Compound	Symmetry	System	Method	Remark	Mean atomic volume [Å³ per atom]	experiment
Ti2Ta2C3	C2/m	-	PET-OMat-S (machine-learned potential)	-	12	-
In4AlPSb4	R3m	-	PET-MAD-S 1.6 (machine-learned potential)	-	32	-
RuIrPbO6	P312	at 8 GPa	PBEsol	-	12	-
VPt2Ag	P4/mmm	-	PBEsol	-	15	-
Cd2HgZnSe3S	Pmm2	+2.4% biaxial strain in the (001) plane	PET-MAD-S 1.6 (machine-learned potential)	-	27	-
Y2AuZnSi2	P-6m2	-	HSE06	-	20	-
Ba2HfSe4	I4/mmm	+0.5% biaxial strain in the (001) plane	PET-OMAD-S+D3(BJ) (machine-learned potential)	-	29	-
TaWAl2	Pm	-	HSE06	-	16	-
BeCu2SiSe4	I-42m	-	r2SCANh	-	20	-
carbon diselenide	C222_1	-	PBEsol+D3(BJ)	doubtful: it relaxed to a cell whose proportions differ from the given one's by over 8%	20	-
TiHfCAs	P-6m2	-	SCAN	-	14	-
scandium orthoniobate	P2_1/c	-	r2SCAN+D3(BJ)-ATM	-	12	-
PdS2Cl6	P-1	at 2 GPa	HSE06+D3	-	23	-
La3YO	Pm-3m	-	sX-LDA	-	27	-
sodium tetrathioarsenate	I-43m	-	r2SCAN+D4	-	21	-
calcium metagermanate	R-3	-	TM	-	12	CaGeO3 (Pnma): volume 10.32 Å³/atom (diffraction)
Ag3In2GaTe6	C2	-	r2SCAN+D3(BJ)-ATM	-	32	-
BiInSb2S6	R3m	-	LDA	-	23	-
MgTiRhAl	F-43m	-	PET-OMAD-S (machine-learned potential)	-	15	-
ZrPtPdZn	I-4m2	-	PET-OMat-S (machine-learned potential)	-	16	-
ScNiRhSi2	I-4m2	-	r2SCAN-L	-	15	-
TiCuGaAl	Pmmm	-	PET-OMAD-S (machine-learned potential)	-	14	-
ZrAuZn	P63/mmc	-	LDA	-	17	-
Zr3MoPd2Si3	Amm2	-	HSE06	-	16	-
Ga3Al2N4P	Cm	-1% biaxial strain in the (010) plane	PBEsol	-	12	-
HfMoPt4	Pmmm	-	PBEsol	-	16	-
MnCo2In	Fm-3m	-	LDA	-	12	-
Sn2CSi5	P-42m	-	SevenNet-0 (machine-learned potential)	-	20	-
W2Cr3Fe	Amm2	-	PBEsol	-	13	-
TiWGe	P-62m	-	PBEsol	-	15	-
NbVFe2Sb2	P-4m2	-	PET-OMat-S (machine-learned potential)	-	17	-
ordered Hf0.5Zr0.5O2	P2_1/m	-	PBEsol	-	11	-